DFT results

Within HSE06 hybrid DFT, CrWMo2C2N2 (space group No. 164) is found to have a calculated energy band gap of 0.00 eV.
Within SCAN+rVV10, K2NaTiOF5 (space group No. 107) is found to have a calculated energy band gap of 4.69 eV.
MnSeSN3Cl2 (space group No. 2) was studied in HSE06 hybrid DFT, where its calculated energy band gap equals 1.09 eV.
Measurements on Li2GeO3 (Cmc21) find an optical gap of 6.0 eV. lithium metagermanate (Li2GeO3) (space group No. 36) was studied in DFT-LDA, where its calculated energy band gap equals 3.72 eV.
the tantalum tin selenide TaSn3Se8 (space group No. 164) was studied in HSE06 hybrid DFT, where its calculated energy band gap equals 0.00 eV.
the Ru-Ni-Cu-Al compound RuNiCu5Al (space group No. 25) was studied in DFT-LDA, where its calculated energy band gap equals 0.00 eV.
Experiment gives unstrained ZnSiAs2 (chalcopyrite, I-42d) a band gap of 1.7 eV (300 K, direct). chalcopyrite zinc silicon diarsenide ((110) biaxial strain, ε = -3.6%) was studied in DFT-LDA, where its calculated energy band gap equals 0.54 eV.
V8Ga4BC3 (space group No. 160) ((0001) biaxial strain, ε = +1.6%) was studied in DFT-LDA, where its calculated energy band gap equals 0.00 eV.
Within HSE06 hybrid DFT, the sodium niobium sulfide NaNbS2 (space group No. 187) is found to have a calculated energy band gap of 0.99 eV.
the Y-Sc-In compound Y3ScIn4 (space group No. 229) (at the lattice parameters of Y3ScAl4) was studied in GGA-PBEsol, where its calculated energy band gap equals 0.00 eV.
Within GGA-PBEsol, Ca2CuRh3 (space group R-3m) is found to have a calculated energy band gap of 0.00 eV.
Within HSE06 hybrid DFT, the cesium scandium mercury fluoride CsScHgF6 (space group No. 149) is found to have a calculated energy band gap of 5.40 eV.
the hafnium zirconium niobium nitride Hf3Zr2NbN6 (space group No. 156) was studied in HSE06 hybrid DFT, where its calculated energy band gap equals 0.00 eV.
ordered BeGeP0.5Sb0.5As (space group No. 1) (58% unlike-species pairs, P1 ordering) was studied in r2SCAN meta-GGA (remark: doubtful: the gap is so narrow that the bands may be crossed or inverted), where its calculated energy band gap equals 0.08 eV.
the magnesium beryllium cadmium selenide Mg2BeCd3Se6 (space group No. 156) was studied in DD-r2SCANH, where its calculated energy band gap equals 2.40 eV.
ZrSnS2Se2 (space group P3m1) was studied in GW (G₀W₀@PBE), where its calculated energy band gap equals 1.24 eV.
Within PBEsol+DMFT, Mo2ZnC (space group R-3m) is found to have a calculated energy band gap of 0.00 eV.
Within HSE06 hybrid DFT, Rb4Mg2SnSi (space group Amm2) is found to have a calculated energy band gap of 0.45 eV.
Experimentally, Bi2Se3 (tetradymite, R-3m) has a band gap of 0.27 eV (298 K). Within rev-vdW-DF2, bismuth triselenide (Bi2Se3) (space group No. 164) is found to have a calculated energy band gap of 0.37 eV.
Within HSE06 hybrid DFT, the sodium lanthanum chloride Na3LaCl6 (space group No. 146) is found to have a calculated energy band gap of 6.77 eV.
Ti2GaC (space group R3m) (+2% uniaxial strain along [1-100]) was studied in HISS+SOC, where its calculated energy band gap equals 0.00 eV.
Within HSE06 hybrid DFT, the barium calcium phosphide BaCaP (space group No. 129) is found to have a calculated energy band gap of 0.00 eV.
carbon dioxide (CO2) (space group No. 136) (under an applied pressure of 1 GPa) was studied in DD-r2SCANH, where its calculated energy band gap equals 11.64 eV.
IrCuO3 (space group C2/m) was studied in GGA-PBEsol, where its calculated energy band gap equals 0.00 eV.